Computed values

thortveitite (Sc2Si2O7), Zn_Sc center, 1-in-6 replacement | DFT-r2SCAN | unit-cell parameter a 6.487 Å | lattice parameter b 8.532 Å | unit-cell parameter c 4.711 Å | average distance from the impurity site to the 6 nearest atoms 2.145 Å | volumetric strain based on volume per atom -0.251 %
Zr2SeTe3 (space group Pm, no. 6) | r2SCAN+D3(BJ) | unit-cell parameter a 6.656 Å | lattice parameter b 3.932 Å | unit-cell parameter c 6.809 Å | crystal density 6.004 g/cm³ | mean NN distance 2.794 Å | angle β between the conventional lattice vectors a and c 90.31 degrees
TaMo2Se2Te4 (space group P3m1, no. 156) | r2SCAN+rVV10 | unit-cell parameter a 3.510 Å | unit-cell parameter c 21.30 Å
IrCu2 (space group P-3m1, no. 164) | DFT-r2SCAN | unit-cell parameter a 2.643 Å | unit-cell parameter c 6.299 Å
HfFeB4 (space group Cmmm, no. 65), N_B center (site 2 of 3), 1-in-16 replacement | DFT-r2SCAN | unit-cell parameter a 6.995 Å | lattice parameter b 8.925 Å | unit-cell parameter c 3.295 Å | average distance from the impurity site to the 3 nearest atoms 1.535 Å | volumetric strain based on volume per atom 0.223 %
Mn3Cu4Ge2 (space group P-62m, no. 189) | DFT-PBEsol | unit-cell parameter a 6.906 Å | unit-cell parameter c 2.709 Å
CdZn4S4Se (space group I-4m2), Br substituting for Se, 1 in 5 | DFT-r2SCAN | unit-cell parameter a 3.915 Å | unit-cell parameter c 28.12 Å | average distance from the impurity site to the 4 nearest atoms 2.661 Å | volumetric strain based on volume per atom 1.399 %
InAl2B2As5 (space group Cm), Pb substituting for Al (site 2 of 2), 1 in 6 | DFT-r2SCAN | unit-cell parameter a 6.678 Å | lattice parameter b 3.853 Å | unit-cell parameter c 16.34 Å | average distance from the impurity site to the 4 nearest atoms 2.659 Å | volumetric strain based on volume per atom 2.876 %
orthorhombic YFeO3 (space group Pnma) | DFT-PBEsol | unit-cell parameter a 5.542 Å | lattice parameter b 7.365 Å | unit-cell parameter c 5.131 Å | crystal density 6.112 g/cm³ | mean NN distance 1.995 Å | separation of the closest pair of atoms 1.916 Å [experimental value: a = 5.601, b = 7.613, c = 5.285 Å (295 K, powder XRD, on the paper's own axes), density 5.667 g/cm³ (perovskite, from unit-cell volume)]
Ba2PtCu (space group R3m, no. 160), Rb_Ba center (site 1 of 2), 1-in-14 replacement | DFT-r2SCAN | unit-cell parameter a 4.490 Å | unit-cell parameter c 25.51 Å | average distance from the impurity site to the 6 nearest atoms 3.515 Å | volumetric strain based on volume per atom 0.478 %
Ti6CN3 (space group P21/m, no. 11) | DFT-r2SCAN | unit-cell parameter a 8.859 Å | lattice parameter b 2.979 Å | unit-cell parameter c 9.364 Å | crystal density 5.088 g/cm³ | mean NN distance 2.077 Å | angle β between the conventional lattice vectors a and c 115.7 degrees
Ag3Cu3Al (space group R3m, no. 160), In_Ag center (site 3 of 3), 1-in-12 replacement | DFT-r2SCAN | unit-cell parameter a 2.791 Å | unit-cell parameter c 45.91 Å | average distance from the impurity site to the 12 nearest atoms 2.784 Å | volumetric strain based on volume per atom 0.955 %
Hg5S3Se2 (space group C2, no. 5), Cl_S center (site 2 of 2), Cl doping level: 16.7% | DFT-r2SCAN | unit-cell parameter a 13.63 Å | lattice parameter b 6.105 Å | unit-cell parameter c 9.602 Å | average distance from the impurity site to the 4 nearest atoms 2.939 Å | volumetric strain based on volume per atom 3.353 %
SrNiCuSi (space group P-6m2, no. 187) | DFT-r2SCAN | unit-cell parameter a 4.060 Å | unit-cell parameter c 10.58 Å | crystal density 5.230 g/cm³ | mean NN distance 2.524 Å | separation of the closest pair of atoms 2.353 Å
V5W4 (space group P-3m1, no. 164) | DFT-r2SCAN | unit-cell parameter a 4.330 Å | unit-cell parameter c 7.942 Å
Y2NiAs2 (space group P63/mmc) | DFT-r2SCAN | unit-cell parameter a 4.079 Å | unit-cell parameter c 14.32 Å | crystal density 6.218 g/cm³ | mean NN distance 2.678 Å | separation of the closest pair of atoms 2.355 Å
Fe3Ni5 (space group R3m, no. 160), Al_Ni center (site 1 of 5), Al doping level: 20% | DFT-PBEsol | unit-cell parameter a 2.502 Å | unit-cell parameter c 48.34 Å | average distance from the impurity site to the 12 nearest atoms 2.507 Å | volumetric strain based on volume per atom 2.267 %
Ta2MoZn (space group P4/mmm, no. 123), In_Zn center, 1-in-8 replacement | DFT-r2SCAN | unit-cell parameter a 3.285 Å | unit-cell parameter c 6.131 Å | average distance from the impurity site to the 14 nearest atoms 3.008 Å | volumetric strain based on volume per atom 1.388 %
M-type LuTaO4 (space group C2/c), Mn substituting for Ta, 1 in 4 | DFT-r2SCAN | unit-cell parameter a 6.935 Å | lattice parameter b 10.86 Å | unit-cell parameter c 4.982 Å | average distance from the impurity site to the 4 nearest atoms 1.727 Å | volumetric strain based on volume per atom -1.196 %
Ni4In3Bi3 (space group Pm, no. 6), Mn_Ni center (site 3 of 4), Mn doping level: 12.5% | DFT-PBEsol | unit-cell parameter a 5.029 Å | lattice parameter b 4.172 Å | unit-cell parameter c 9.685 Å | average distance from the impurity site to the 7 nearest atoms 2.775 Å | volumetric strain based on volume per atom 1.794 %
Ta3Ti2V2C7 (space group R-3m, no. 166), F_C center (next to 6 Ta), F doping level: 14.3% | DFT-r2SCAN | unit-cell parameter a 3.047 Å | unit-cell parameter c 55.95 Å | average distance from the impurity site to the 6 nearest atoms 2.502 Å | volumetric strain based on volume per atom 4.620 %
Ge2SiC (space group R3m, no. 160), S_C center, S doping level: 14.3% | DFT-r2SCAN | unit-cell parameter a 3.686 Å | unit-cell parameter c 17.60 Å | mean nearest-neighbor distance d_NN of the dopant site 2.204 Å | volumetric strain based on volume per atom 5.143 %
C11b Cr2Al | DFT-r2SCAN | unit-cell parameter a 2.929 Å | unit-cell parameter c 8.636 Å [experimental value: a = 3.001, c = 8.637 Å (MoSi2 type)]
In2Ga2P3As (space group Cm, no. 8), Al_In center (next to 4 P), 1-in-8 replacement | DFT-r2SCAN | unit-cell parameter a 14.99 Å | lattice parameter b 4.023 Å | unit-cell parameter c 6.968 Å | average distance from the impurity site to the 4 nearest atoms 2.395 Å | volumetric strain based on volume per atom -1.489 %
Hf3S2SeTe3 (space group R3, no. 146) | r2SCAN+D3(BJ) | unit-cell parameter a 6.614 Å | unit-cell parameter c 19.30 Å | crystal density 7.230 g/cm³ | mean NN distance 2.665 Å | average spacing between adjacent layers 6.434 Å
Ga3Al3AsSb5 (space group Pm, no. 6), In_Ga center (site 1 of 3), 1-in-6 replacement | DFT-r2SCAN | unit-cell parameter a 7.490 Å | lattice parameter b 4.322 Å | unit-cell parameter c 10.57 Å | average distance from the impurity site to the 4 nearest atoms 2.756 Å | volumetric strain based on volume per atom 1.667 %
cinnabar (HgS) (space group P3221), Sn substituting for S, 1 in 12 | r2SCAN+D3(BJ) | unit-cell parameter a 4.183 Å | unit-cell parameter c 9.578 Å | average distance from the impurity site to the 2 nearest atoms 2.676 Å | volumetric strain based on volume per atom 2.393 %
MoAl4 (space group Cm, no. 8), Ag_Mo center (11-fold site), 1-in-6 replacement | DFT-r2SCAN | unit-cell parameter a 5.269 Å | lattice parameter b 17.74 Å | unit-cell parameter c 5.192 Å | average distance from the impurity site to the 11 nearest atoms 2.822 Å | volumetric strain based on volume per atom 0.679 %
Sr2PdNi3Sn4 (space group P-4m2, no. 115) | DFT-r2SCAN | unit-cell parameter a 4.553 Å | unit-cell parameter c 10.28 Å
Ni2GeO4 (space group I41/amd, no. 141) | DFT-r2SCAN | unit-cell parameter a 5.817 Å | unit-cell parameter c 8.226 Å
Ag3Zn2Al6 (space group R-3m) | DFT-r2SCAN | unit-cell parameter a 2.893 Å | unit-cell parameter c 73.05 Å
Li2ReI6 (space group P-31m, no. 162) | r2SCAN+rVV10 (remark: not the ground state) | unit-cell parameter a 7.095 Å | unit-cell parameter c 6.781 Å | crystal density 5.402 g/cm³ | mean NN distance 2.781 Å | average nearest-neighbor distance around Li (CN = 6) 2.921 Å